First-principles data

crystal	space group	case	functional	calculated band-gap energy [eV]	experimental value
Cd1 Se4 Zn3	Cm, No. 8	pressure: 12 GPa	HSE06@PBE	2.38	Cd1 Se4 Zn3 (alloy, F-43m): band gap = 2.46 eV (film, 15 K, photoluminescence)
zincblende CdS	F-43m, No. 216	-	PBEsol	1.00	band gap = 2.42 eV (sphalerite, 298 K)
As5 Ga3 In2	I-4m2, No. 119	-	revTPSS	0.16	Ga0.6In0.4As (alloy, F-43m): band gap = 0.9 eV (polycrystal, direct, n-type, extrapolated to 0 K, optical absorption)
Ge1 Mn3	P6<sub>3</sub>/mmc, No. 194	-	AM05	0.00	Ge1 Mn3 (phase not stated): band gap = 0 eV (a metal, no gap)
WZ InP	-	pressure: 0.5 GPa	GW (G₀W₀@PBE)	1.12	InP (P63mc): band gap = 1.42 eV (nanostructure, 300 K, photoluminescence)
Al1 In2 N3	Imm2, No. 44	-	revPBE	0.62	-
Ba1 Hf2 O6 Sr1	Imm2, No. 44	-	PBEsol	3.86	-
O3 Y2	P-3m1, No. 164	keeping the La<sub>2</sub>O<sub>3</sub> lattice	HSE06	4.74	unstrained O3 Y2 (Ia-3): band gap = 5.6 eV (approximate)
Mn5 Pt2 Re1	P4/mmm, No. 123	-	r2SCAN+rVV10	0.00	-
SnGeSi2O8	C2	+1% uniaxial strain along [100]	PBE	3.32	-
B2 FeAl	-	-2% strain applied along the [001] axis	PBEsol	0.00	unstrained FeAl (Pm-3m): band gap = 0 eV (metallic, no gap)
PdSeS	Pca21	-1% biaxial strain in the (001) plane	rev-vdW-DF2	0.00	unstrained PdSeS (alloy, Pbca): band gap = 0.65 eV